Task: estimate the r2SCAN+D3(BJ) result for triclinic As₂OS₂ [P1, No. 1].
Answer: ΔEf -0.53 eV/atom

Task: estimate the PBEsol result for orthorhombic ordered W₀.₇₅Mo₀.₂₅C [Pmm2, No. 25].
Answer: lowest q = 0 optical phonon frequency ν_opt (minus sign if imaginary) 170.5 cm-1, λe-ph 0.158 and electron MFP at room temperature 23.94 nm

Q: What does LDA give for tetragonal ordered ZrAl₀.₅In₀.₅ [I4/mmm, No. 139]?
A: The volume per atom is 19.6 Å³ per atom.

Task: estimate the PBEsol result for TaHf3C4 [Pm-3m] (remark: without LO-TO splitting).
Answer: highest phonon wavenumber at q = 0 (without LO–TO splitting) 603 cm-1

Q: What does TM give for V3Mo2 [R-3m] (-2.25% uniaxial strain along [0001]) (remark: doubtful: the cell isn't fully relaxed)?
A: The volume per atom is 14.1 Å³ per atom.

Task: estimate the rVV10 result for trigonal ordered ZrS₀.₄Se₁.₂Te₀.₄ [P3m1, No. 156].
Answer: K0 34 GPa

Task: estimate the r2SCAN+SOC result for RuCu [I41/amd].
Answer: volume per atom 12.6 Å³ per atom

Task: estimate the HSE06 result for tetragonal W₂Ru [P4/mmm, No. 123].
Answer: electronic DOS in a window of about ±0.2 eV centered on the Fermi energy 0.892 states/eV per atom

Task: estimate the LDA (VWN) result for Co3InN [Pm-3m].
Answer: total magnetic moment per atom 0.48 μB/atom

Experiment gives TiO2 (P42/mnm) a volume of 10.41 Å³/atom (diffraction).
Task: estimate the GFN1-xTB (tight binding) result for TiO2-II [Pbcn].
Answer: volume per atom 9.2 Å³ per atom

Q: What does PET-MAD-S 1.6 (machine-learned potential) give for orthorhombic ordered In₀.₂₅Ga₀.₂₅Al₀.₅N [Pmm2, No. 25]?
A: The orientation-averaged phonon thermal conductivity at room temperature is 81.99 W m-1 K-1 and the orientation-averaged phonon thermal conductivity at room temperature for isotopically pure material is 83.70 W m-1 K-1.

Task: estimate the AM05 result for rhombohedral HfV₂C₂ [R3̄m, No. 166].
Answer: electronic DOS in a window of about ±0.2 eV centered on the Fermi energy 0.439 states/eV per atom